With r2SCAN meta-GGA, we obtain for Mg4AsCl5 (P-62m) a theoretical bandgap energy of 3.19 eV.
With DFT (PBE), we obtain for ordered GaP0.25As0.75 (P3m1) a theoretical bandgap energy of 0.42 eV. As measured, GaP0.25As0.75 (alloy, F-43m) has a band gap of 1.72 eV (film, photoluminescence).
With PBE+D3(BJ), we obtain for chalcopyrite copper gallium selenide (I-42d) (under uniaxial strain of +1% in the [001] direction) a theoretical bandgap energy of 0.17 eV. Experiment gives unstrained CuGaSe2 (chalcopyrite, I-42d) a band gap of 1.68 eV (300 K).
With LAK, we obtain for VCrCN (P4/mmm) (keeping the CrTiCN lattice) a theoretical bandgap energy of 0.00 eV.
Calculations on Ge2Y2Te5 (P-3m1) (-3% biaxial strain in the (0001) plane) with HSE06@PBE yield a theoretical bandgap energy of 1.23 eV.
Calculations on monoclinic Ga2S3 (Cc) with PBE+D3 yield a theoretical bandgap energy of 1.59 eV. Measurements on it find a band gap of 3.05 eV (monoclinic, single crystal, 300 K, thermoreflectance).
Calculations on NiCoFeMn (Pmm2) (+1.6% isotropic strain within the (001) plane) with r2SCAN+rVV10 yield a theoretical bandgap energy of 0.00 eV.
Calculations on LiBiO3 (lithium bismuthate) (R-3) with PBE0@PBE yield a theoretical bandgap energy of 3.14 eV. When LiBiO3 (Pccn) is measured, the band gap is 1.63 eV.
Calculations on YbNaSe2 (R-3m) with HSEsol (remark: 4f levels left out) yield a theoretical bandgap energy of 2.73 eV. Measurements on YbNaSe2 (R-3m) find a band gap of 1.9 eV (optical absorption).
With HSE06 hybrid DFT, we obtain for Pb2ZrHfO6 (Pmm2) (on the lattice of Pb2ZrTiO6) a theoretical bandgap energy of 3.19 eV.
Calculations on rutile MnF2 (P42/mnm) with WC yield a theoretical bandgap energy of 2.13 eV. As measured, MnF2 (P42/mnm) has a band gap of 9.0 eV (rutile).
With GW (G0W0 from PBE), we obtain for C (carbon) (R-3) a theoretical bandgap energy of 4.67 eV. Experiment gives C (diamond, Fd-3m) a band gap of 5.5 eV (300 K).
With r2SCAN meta-GGA, we obtain for GaCo2Mn (Fm-3m) (keeping the MnCo2Sb lattice) a theoretical bandgap energy of 0.00 eV. When unstrained GaCo2Mn (Fm-3m) is measured, the band gap is 0 eV (a metal, no gap).
With GW (G0W0 from PBE), we obtain for Zn2MgO3 (P3m1) (at 16 gigapascals) a theoretical bandgap energy of 3.06 eV. In experiments on Zn2MgO3 (alloy, P63mc), the band gap is 3.99 eV (film, optical transmission).
Calculations on RuNiPtSi6 (Imm2) with revPBE yield a theoretical bandgap energy of 0.00 eV.
With DFT (PBEsol), we obtain for Si3GeN4SeO (P1) a theoretical bandgap energy of 3.51 eV.
With DFT-LDA, we obtain for MoSTe (P3m1) (biaxially strained by +1% in the (0001) plane, cell otherwise fixed) a theoretical bandgap energy of 0.00 eV.
With HSE06@PBE, we obtain for GeSiN2O (P21) a theoretical bandgap energy of 5.37 eV.
With HSE06 hybrid DFT, we obtain for a 2D slab of InSe (indium monoselenide) (biaxially strained in plane by +1%) (remark: doubtful: the step to a band edge, which was taken from another method's bands, may not hold here) a theoretical bandgap energy of 1.96 eV.
With DFT (PBEsol), we obtain for CdPd2Pt (C2/m) (+0.75% isotropic strain within the (100) plane) a theoretical bandgap energy of 0.00 eV.
With HSE03, we obtain for ordered MgS0.5Te0.5 (P4/mmm) a theoretical bandgap energy of 1.55 eV.
Calculations on VTa3O10 (Amm2) (+0.8% isotropic strain within the (001) plane) with r2SCAN meta-GGA yield a theoretical bandgap energy of 2.30 eV.
With DFT-LDA, we obtain for Ga2PbO4 (Cc) (+1.5% isotropic strain within the (001) plane) a theoretical bandgap energy of 3.36 eV.
Calculations on PdCl2 (palladium chloride) (P42/mnm) with DFT-LDA yield a theoretical bandgap energy of 0.00 eV.